First-principles data

Q: What does PET-MAD-S 1.6 (machine-learned potential) give for CrB-type MoB (biaxial ε∥ = -0.5%, (100) plane)?
A: The mean atomic volume is 10.2 Å³ per atom.
When unstrained MoB (I41/amd) is measured, the volume is 10.23 Å³/atom (diffraction).

Task: estimate the GAM result for tetragonal ZrRuSi [P4/nmm, #129] (remark: doubtful: it relaxed to a cell whose proportions differ from the given one's by over 8%).
Answer: mean atomic volume 16.1 Å³ per atom
In the lab, ZrRuSi (P-62m) shows a volume of 15.78 Å³/atom (diffraction).

Q: What does GGA-PBEsol give for monoclinic IrRhSi2 [P2_1/m, #11] (biaxial ε∥ = +1%, (010) plane)?
A: The mean atomic volume is 13.9 Å³ per atom.

Q: What does GGA-PBEsol give for Sr4Ir4Ga2SnGe [I4mm]?
A: The mean atomic volume is 23.3 Å³ per atom.

Q: What does rev-vdW-DF2 give for trigonal W2SnS6 [P3m1, #156] (biaxial ε∥ = -2%, (0001) plane)?
A: The mean atomic volume is 19.0 Å³ per atom.

Q: What does r²SCAN give for trigonal Mo2CrRuN4 [P3m1, #156] (P3m1 configuration, 4% heteroatomic pairs)?
A: The mean atomic volume is 9.6 Å³ per atom.

Task: estimate the LDA result for orthorhombic Fe3Pt4In [Pmmm, #47].
Answer: mean atomic volume 14.0 Å³ per atom

Task: estimate the r²SCAN result for tetragonal Co4PtPd2Ni3 [P4mm, #99].
Answer: mean atomic volume 12.2 Å³ per atom

Q: What does PET-OMAD-S (machine-learned potential) give for In3Se [Imm2]?
A: The mean atomic volume is 25.9 Å³ per atom.

Task: estimate the GGA-PBEsol result for tetragonal SrPt2SnGe [P4/nmm, #129].
Answer: mean atomic volume 20.8 Å³ per atom

Task: estimate the GGA-PBEsol result for triclinic Na2Ba2UO2S4 [P-1, #2] (biaxial ε∥ = +4.5%, (001) plane).
Answer: mean atomic volume 23.9 Å³ per atom
Experiment gives unstrained Na2Ba2UO2S4 (P-1) a volume of 22.92 Å³/atom (100 K, diffraction).

Task: estimate the r²SCAN result for GaB4AsSb4 [Cm] (-1.2% biaxial strain in the (001) plane).
Answer: mean atomic volume 18.7 Å³ per atom

Q: What does GGA-PBEsol give for orthorhombic FeCoB2 [Amm2, #38]?
A: The mean atomic volume is 7.7 Å³ per atom.

Task: estimate the GGA-PBEsol result for Rh2Pd3 [R-3m] (at 8 GPa).
Answer: mean atomic volume 13.7 Å³ per atom

Q: What does r²SCAN give for tetragonal VPd6In [P4/mmm, #123]?
A: The mean atomic volume is 15.2 Å³ per atom.

Q: What does HSE give for Nb2CoNiSi4 [Pm]?
A: The mean atomic volume is 13.0 Å³ per atom.

Q: What does vdW-DF3-opt1 give for Ta7Ni6 [R-3m]?
A: The mean atomic volume is 14.1 Å³ per atom.

Q: What does r²SCAN give for WMo2 [P-1]?
A: The mean atomic volume is 15.8 Å³ per atom.

Q: What does LDA give for tetragonal MgZrF6 [P4/mmm, #123] (biaxial ε∥ = +1.6%, (001) plane)?
A: The mean atomic volume is 16.6 Å³ per atom.

Q: What does GGA-PBEsol give for trigonal Ce2O2S [P-3m1, #164] (biaxial ε∥ = +2%, (0001) plane)?
A: The mean atomic volume is 18.1 Å³ per atom.

Q: What does LAK give for tetragonal CsRbSnI6 [P4/nmm, #129]?
A: The mean atomic volume is 45.6 Å³ per atom.

Task: estimate the HSE result for orthorhombic Zr4In2AlGa [Cmmm, #65] (biaxial ε∥ = +1%, (001) plane).
Answer: mean atomic volume 20.7 Å³ per atom

Q: What does r2SCAN+D3(BJ) give for C3H5N9 [P-1]?
A: The mean atomic volume is 9.6 Å³ per atom.
In the lab, it shows a volume of 9.92 Å³/atom (150 K, diffraction).

Task: estimate the MACE-MPA-0 (machine-learned potential) result for orthorhombic Eu2BiSb2 [Immm, #71] (under 1 GPa pressure).
Answer: mean atomic volume 31.3 Å³ per atom

Q: What does SevenNet-l3i5+D3(BJ) (machine-learned potential) give for monoclinic Hf2TeSeH2Br2 [Pm, #6]?
A: The mean atomic volume is 18.9 Å³ per atom.

Task: estimate the LDA result for trigonal InGa3As3Sb [P3m1, #156].
Answer: mean atomic volume 25.1 Å³ per atom

Task: estimate the SOGGA result for tetragonal Ca5Au4Mg [P4/mmm, #123] (-1.2% [001] uniaxial strain).
Answer: mean atomic volume 23.9 Å³ per atom

Task: estimate the r²SCAN result for rhombohedral Sn2Ge5Te7 [R-3m, #166] (-2% [0001] uniaxial strain).
Answer: mean atomic volume 27.9 Å³ per atom

Task: estimate the PET-MAD-S 1.6 (machine-learned potential) result for cubic In3S4 [Fd-3m, #227] (+1% [001] uniaxial strain).
Answer: mean atomic volume 24.2 Å³ per atom
As measured, unstrained In3S4 (Fd-3m) has a volume of 22.02 Å³/atom (diffraction).

Task: estimate the r2SCAN+SOC result for trigonal Pb4Si7C [P3m1, #156].
Answer: mean atomic volume 24.5 Å³ per atom

Task: estimate the r²SCAN result for Sr4AuZn3 [Pmm2] (-2% biaxial strain in the (001) plane).
Answer: mean atomic volume 30.4 Å³ per atom

Q: What does GGA-PBEsol give for tetragonal Mn2FeGa3 [P4/mmm, #123]?
A: The mean atomic volume is 12.6 Å³ per atom.